Mg4MnRu3Al4 [Immm] by GGA-PBEsol => volume 18.2 Å³/atom
orthorhombic Li2BaSnTe2Se2 [Fmm2], with the lattice vectors of Li2SrSnTe2Se2 by r²SCAN => lowest optical phonon at the zone centre (negative if imaginary) 51.92 cm⁻¹, mean electronic relative permittivity 6.176, long-wavelength refractive index (mean over directions) 2.485
hexagonal SrLiAs [P6_3/mmc] by PET-OMat-S (machine-learned potential) => bulk modulus 39 GPa
cubic IrRhCdPb [F-43m] by LDA+SOC => formation energy 0.17 eV/atom
AgTaCl6 [R-3] by BEEF-vdW => elastic Debye temperature 138.8 K
orthorhombic AgCuSn [Imm2] by PET-OMat-S (machine-learned potential) (remark: without LO-TO splitting) => highest zone-center phonon 161 cm-1
rock-salt NaCl [Fm-3m], +2.4% biaxial strain in the (110) plane, other dimensions held by G0W0+BSE => binding energy of the lowest direct exciton 0.881 eV, energy of the lowest bright exciton 6.987 eV, refractive index at 589 nm with excitons 1.656 [observed: unstrained NaCl (Fm-3m): exciton binding energy 0.8 eV (single crystal, n=1 Frenkel exciton); unstrained NaCl (halite, cubic, Fm-3m): refractive index 1.544 (at 589 nm)]
Mg2ScAg [F-43m] by HSE => volume 20.3 Å³/atom
hexagonal Zr3Ag3Cu2 [P-62m] by EAM (force field) (remark: doubtful: it relaxed to a cell whose proportions differ from the given one's by over 8%; without LO-TO splitting) => highest zone-center phonon 241 cm-1
rhombohedral Ba2BiSbO6 [R-3], (0001) plane strained biaxially by +1% by PBEsol+D3(BJ) => volume 15.8 Å³/atom [observed: unstrained Ba2BiSbO6 (R-3): volume 15.66 Å³/atom (diffraction)]
monoclinic Mg8SeSTe6 [Pm] by r²SCAN (remark: without LO-TO splitting) => highest zone-center phonon 313 cm-1
trigonal Li3CeBi2 [P-3m1], (10-10) plane strained biaxially by +1.5%, remaining dimensions unchanged by PET-OMat-S (machine-learned potential) (remark: without LO-TO splitting) => highest zone-center phonon 339 cm-1
hexagonal NbPdGe [P6_3mc] by HSE (remark: doubtful: it includes the strain energy of another functional's geometry) => formation energy -0.51 eV/atom
rhombohedral Pb2Zn2Se3Te [R3m] by WC => calculated band gap 0.53 eV
cubic AgTeF6 [Fm-3m], (111) plane strained biaxially by +0.8% by GGA-PBEsol => density of states within about 0.2 eV of the Fermi level 0.162 states/eV per atom, energy relative to the unstrained cell 0.183 meV/atom, mean in-plane stress, positive in tension 0.188 GPa
rhombohedral B5P3AsSb [R3m], +1.8% [1-100]/[0001] shear strain by HSE => calculated band gap 0.68 eV
NaInS2 [R-3m] by PET-OMat-S (machine-learned potential) => mean lattice thermal conductivity at 300 K 2.060 W/(m K), lattice thermal conductivity across the c axis at 300 K 2.426 W/(m K), lattice thermal conductivity along the c axis at 300 K 1.326 W/(m K), mean lattice thermal conductivity at 300 K with a single isotope of each element 2.062 W/(m K)
chalcopyrite CuAlTe2 by PET-OMAD-S (machine-learned potential) => elastic constant C44 29.75 GPa, highest zone-centre vibration of the computed cell 311.1 cm⁻¹, Poisson's ratio (Hill average) 0.332, longitudinal speed of sound in a polycrystal 3.988 km/s, transverse speed of sound in a polycrystal 2.000 km/s, elastic Debye temperature 222.7 K [observed: Debye temperature 303 K (chalcopyrite)]
rhombohedral Ba3Sc4O9 [R-3] by SOGGA => calculated band gap 3.52 eV
monoclinic Sr2Ag3In [Cm] by HSE12s => calculated band gap 0.00 eV
rhombohedral NaLi2BiBr6 [R-3], (0001) plane strained biaxially by +2.25% by PET-MAD-S 1.6+D3(BJ) (machine-learned potential) => energy relative to the unstrained cell 3.527 meV/atom, mean in-plane stress, positive in tension 0.864 GPa
tetragonal Ti2PdNiZn2In2 [P-4m2], with the lattice vectors of Zr2PdNiZn2In2 by MACE-MPA-0 (machine-learned potential) (remark: without LO-TO splitting) => highest zone-center phonon 198 cm-1
hexagonal ZnS [P6_3mc], (0001) plane strained biaxially by +3% by GGA-PBEsol => lowest optical phonon at the zone centre (negative if imaginary) 17.95 cm⁻¹, mean electronic relative permittivity 6.138, long-wavelength refractive index (mean over directions) 2.478, birefringence (extraordinary less ordinary index) -0.048 [observed: unstrained ZnS (cubic, F-43m): electronic permittivity 5.1 (298 K); unstrained ZnS (wurtzite, P63mc): size of the birefringence 0.02; unstrained ZnS (β, F-43m): refractive index 2.3 (300 K)]
orthorhombic LuPb [Cmcm], with the lattice vectors of ScPb by HISS => calculated band gap 0.00 eV